First-principles data

We ran r²SCAN on defect chalcopyrite In2CdTe4 (P = 3 GPa) and found that its volume is 33.2 A^3/atom. Experiment gives In2CdTe4 (I-4) at ambient pressure a volume of 34.10 Å³/atom (diffraction). When SnInSb (P3m1) is calculated with HSEsol, the compression modulus is 44 GPa. We ran HSE06 on CdNiRhSc (F-43m) and found that its ΔEf is -0.57 eV/atom. We ran r²SCAN on CuKCl2 (R-3m) ((0001) biaxial strain, ε = -1%) and found that its perpendicular strain ε⊥ along the (0001) normal is 0.822 %. We ran r²SCAN on AlSrF6 (Fm-3m) ((001) biaxial strain, ε = +3.6%) and found that its lowest optical phonon frequency at Γ (imaginary shown as negative) is 54.88 cm-1. When HfCaSiO5 (C2/c) is calculated with r²SCAN, the ΔEf is -3.47 eV/atom. We ran QSGW on ordered In0.25Al0.75N (P3m1) and found that its computed energy band gap is 3.45 eV. We ran HSE06 on Sn2Cu (Fm-3m) (remark: doubtful) and found that its density of states N(E) averaged over approximately EF ± 0.2 eV is 0.458 states/eV per atom and its mean Fermi velocity ⟨vF⟩ is 11.77 10⁵ m/s. We ran LDA on IrTi3Sc2 (R-3m) and found that its net magnetization is 0.22 μB per atom. We ran PET-OMat-S (machine-learned potential) on AlKC2O6 (R-3) and found that its compression modulus is 61 GPa. When TiVZr2Si4 (Pm) is calculated with PBEsol, the Debye temperature derived from elastic moduli is 566.0 K. We ran rSCAN on PdTiGe (P-62m) ((0001) biaxial strain, ε = +3.6%) and found that its density of states N(E) averaged over approximately EF ± 0.2 eV is 0.374 states/eV per atom. We ran PBEsol on Ag2BaS2 (P-3m1) and found that its ΔEf is -0.91 eV/atom. When BiAgCuKCl6 (R3) is calculated with r²SCAN, the mean high-frequency relative permittivity is 3.309, the n_avg (long-wavelength limit, mean over directions) is 1.819 and the birefringence (ne − no) is -0.248. We ran HSE06 on CsLi2TaS4 (I-42m) and found that its computed energy band gap is 3.43 eV. We ran PBEsol on InZn2Cu3Hf3Mg3 (Imm2) and found that its isotropic aggregate VP is 4.352 km/s, its vt (polycrystal) is 2.319 km/s and its Debye temperature derived from elastic moduli is 301.1 K. When MoV2TiO6 (R3) ((11-20) biaxial strain, ε = -2.4%) is calculated with r²SCAN (remark: doubtful; without LO-TO splitting), the highest phonon wavenumber at q = 0 (without LO–TO splitting) is 642 cm-1. When HgCdSr4As4 (Cm) ((001)-plane biaxial strain: +1%, cell clamped out of plane) is calculated with r²SCAN, the E_strained − E_unstrained is 2.049 meV/atom and the avg. in-plane stress (+ = tension) is 1.108 GPa. When LaC2 (I4/mmm) (with the lattice vectors of EuC2) is calculated with HISS, the density of states N(E) averaged over approximately EF ± 0.2 eV is 0.289 states/eV per atom and the mean Fermi velocity ⟨vF⟩ is 8.782 10⁵ m/s. We ran r2SCAN+SOC on Ga4P3N (Pm-3m) and found that its volume is 15.1 A^3/atom. We ran rigid-ion Morse (force field) on post-perovskite SnCaO3 and found that its volume is 12.2 A^3/atom. Measurements on SnCaO3 (Pm-3m) find a volume of 10.97 Å³/atom (diffraction). When PtSrBaGe (R3m) is calculated with r²SCAN, the room-temperature resistivity is 70.3 μΩ·cm. We ran DD-PBE0 on PtAgCsF6 (P312) and found that its computed minimum direct band gap is 7.189 eV. When GaMn3N (P4/mmm) is calculated with PBEsol (remark: not the ground state; doubtful: the cells may be in different spin or electronic states, so their differences needn't come from the stated change), the density of states N(E) averaged over approximately EF ± 0.4 eV is 0.928 states/eV per atom, the maximum phonon frequency at Γ (simulation cell) is 752.9 cm-1 and the largest local spin magnetic moment μ_spin is 1.532 Bohr magnetons. Measurements on GaMn3N (cubic, Pm-3m) find an ordered moment of 2.34 μB (for Mn, 4.2 K).